Computed values

Calculations on Ti2NbAl5 (space group I4/mmm) with DFT (LDA) yield a V/N of 15.3 Å3/atom.
Calculations on ScAgHfS4 (space group Imma) with DFT-r2SCAN yield a V/N of 21.8 Å3/atom.
With DFT-PBEsol, we obtain for NaCl-type HgSe a V/N of 22.9 Å3/atom. When HgSe (F-43m) is measured, the volume is 28.15 Å³/atom (diffraction).
With DFT-PBEsol, we obtain for Pt3Ni2CuAl6 (space group Cmmm) a V/N of 13.3 Å3/atom.
With DFT-r2SCAN, we obtain for VCo4Si5 (space group P3m1) a V/N of 12.7 Å3/atom.
Calculations on ordered ScAs0.75P0.25 (space group Pm-3m) with PET-OMat-S (machine-learned potential) yield a V/N of 20.2 Å3/atom.
With DFT-HSE06, we obtain for BaSrIrZn6 (space group P3m1) a V/N of 21.8 Å3/atom.
With DFT-r2SCAN, we obtain for Pd2Ni3GeSi3 (space group Amm2) a V/N of 12.9 Å3/atom.
Calculations on Zr2TaS5Te (space group Cm) with rVV10 yield a V/N of 23.7 Å3/atom.
With MACE-MPA-0 (machine-learned potential), we obtain for Nb3VC3 (space group R3m) a V/N of 11.9 Å3/atom.
With DFT-HSE06, we obtain for B6As5Sb (space group Cm) (-1% biaxial strain in the (001) plane) a V/N of 14.0 Å3/atom.
With mBEEF, we obtain for InBi (space group P42/mnm) a V/N of 40.4 Å3/atom. Experiment gives InBi (P4/nmm) a volume of 29.88 Å³/atom (diffraction).
With DFT-PBEsol, we obtain for SrLi2Ag (space group Cmcm) a V/N of 25.3 Å3/atom.
Calculations on C7H7ClO4 (space group P-1) (+1.5% biaxial strain in the (010) plane) with HSE06+D3 yield a V/N of 10.5 Å3/atom. In the lab, unstrained C7H7ClO4 (P-1) shows a volume of 10.36 Å³/atom (120 K, diffraction).
With r2SCAN+D3(BJ), we obtain for Ca2TeCl2 (space group P-3m1) a V/N of 27.6 Å3/atom.
Calculations on C16H4F6P2Se2 (space group P-1) (at 1.5 GPa) with rVV10 yield a V/N of 11.8 Å3/atom.
With DFT-PBEsol, we obtain for LuPo (space group Fm-3m) a V/N of 29.1 Å3/atom. In the lab, LuPo (Fm-3m) shows a volume of 29.20 Å³/atom (diffraction).
Calculations on YSc2Hf3N6 (space group C2/m) with PET-OMAD-S (machine-learned potential) yield a V/N of 11.7 Å3/atom.
With HSE06+D3, we obtain for CS2 (space group Pbcn) a V/N of 30.3 Å3/atom.
With DFT-PBEsol, we obtain for Zr3Ir2PdZnIn2 (space group Amm2) a V/N of 18.1 Å3/atom.
With rVV10, we obtain for CH3Cl3Sn (space group Pnma) (at 1 GPa) a V/N of 17.7 Å3/atom. In experiments on CH3Cl3Sn (Pnma) at ambient pressure, the volume is 20.38 Å³/atom (293 K, diffraction).
With MACE-MPA-0 (machine-learned potential), we obtain for Ta5WV4 (space group P4/mmm) a V/N of 16.0 Å3/atom.
With DFT-r2SCAN, we obtain for Na2NiCrF7 (space group Imma) (-0.5% biaxial strain in the (001) plane) a V/N of 12.1 Å3/atom. Measurements on unstrained Na2NiCrF7 (Imma) find a volume of 12.37 Å³/atom (diffraction).
Calculations on HfGa2-type TiAl2 (+2% biaxial strain in the (001) plane) with MEAM (force field) yield a V/N of 16.8 Å3/atom. In experiments on unstrained TiAl2 (Cmmm), the volume is 16.09 Å³/atom (diffraction).